First-principles data

Compound	Space group	Case	Method	Remark	Result	experiment
HfZrTi2O8	Cmm2	+1% uniaxial strain along [100]	DFT (PBEsol)	-	cell volume per atom 11.5 A^3/atom	-
Li3SrGaTe4	P-43m	-	HSE06 hybrid DFT	-	calculated bandgap energy 1.68 eV	-
CdPbSSe	Pmm2	-	r2SCAN meta-GGA	-	enthalpy of formation -0.58 eV/atom	-
Sn3HfS8	R-3m	-	DFT (PBEsol)	-	CBM effective mass 0.41 m₀	-
Mo3ZrSe3Te5	Pm	-	PBE+D3(BJ)	-	calculated bandgap energy 0.00 eV	-
Ti2Ag5F13	C2/m	ε_biax = +1.5% in the (001) plane, all other strains zero	DFT (PBEsol)	-	CBM effective mass 0.81 m₀	-
Mg3SeTe2	Imm2	-	DFT (PBEsol)	-	enthalpy of formation -0.94 eV/atom	-
AgKO	F-43m	-	r2SCAN meta-GGA	doubtful: the gap is so narrow that the bands may be crossed or inverted	calculated minimum vertical band gap 0.077 eV	-
Sn3TeSe3S2	R3	-	r2SCAN meta-GGA	-	enthalpy of formation -0.39 eV/atom	-
stishovite (SiO2)	-	-	GW (G0W0 from PBE)	-	calculated bandgap energy 7.90 eV	optical gap = 8.75 eV (single crystal, 290 K, optical absorption threshold)
WRh3	P63/mmc	-1% biaxial strain in the (0001) plane	DFT (PBE)	-	lattice parameter a 5.450 Å; lattice parameter c 4.406 Å; crystal density 14.44 g/cc; ⟨d_NN⟩ 2.707 Å; d_min(W–first shell) 2.707 Å; longest W bond length in the first coordination shell 2.725 Å	unstrained WRh3 (P63/mmc): a = 5.453, c = 4.35 Å (diffraction)
MnIrNiIn	F-43m	-	revTPSS	-	magnetic moment 1.16 μ_B/atom	-
Al2InAs2Sb	Imm2	-	PET-OMAD-S (machine-learned potential)	without LO-TO splitting	ω_max(Γ) 339 cm⁻¹	-
GaScO3	R3c	(0001) biaxial strain, ε = +1%	DFT (PBEsol)	-	cell volume per atom 10.8 A^3/atom	-
Hf2PbBaO6	I4mm	-	mBJ	-	calculated bandgap energy 4.71 eV	-
VZrSe2Te2	Pm	+6.75% [010]/[001] shear strain	PBE+D3(BJ)	-	magnetic moment 0.22 μ_B/atom	-
RuLaSi	P4/nmm	(001) biaxial strain, ε = -4.5%	r2SCAN meta-GGA	-	cell volume per atom 20.9 A^3/atom	unstrained RuLaSi (P4/nmm): volume = 20.92 Å³/atom (diffraction)
NaBiS2	R-3m	-1.5% biaxial strain in the (0001) plane, other dimensions held	PBE+D3(BJ)	-	energy difference ΔE with respect to the unstrained lattice 4.326 meV atom⁻¹; avg. in-plane stress (+ = tension) -1.966 GPa	-
ScCuO2	P4/mmm	-	DFT-LDA	-	enthalpy of formation -2.14 eV/atom	-
HfNb3O8	Pmmm	-	SevenNet-l3i5 (machine-learned potential)	-	cell volume per atom 12.4 A^3/atom	-
stannite-type SnHgCu2S4	-	-	PBEsol+D3(BJ)	-	calculated bandgap energy 0.00 eV	band gap = 0.9 eV (powder, diffuse reflectance)
Si3Ge5	P-43m	(001) biaxial strain, ε = -1%	PBE0@PBE	-	calculated minimum vertical band gap 1.594 eV	-
Mo2F5	C2/c	on the lattice of Cr2F5	DFT-LDA	doubtful	magnetic moment 0.33 μ_B/atom	-
Sn3Ge4Si3	R3m	-	DFT (PBEsol)	-	lattice parameter a 4.152 Å; lattice parameter c 50.84 Å; crystal density 4.797 g/cc; ⟨d_NN⟩ 2.500 Å; d_min(Si–first shell) 2.383 Å; longest Si bond length in the first coordination shell 2.594 Å	-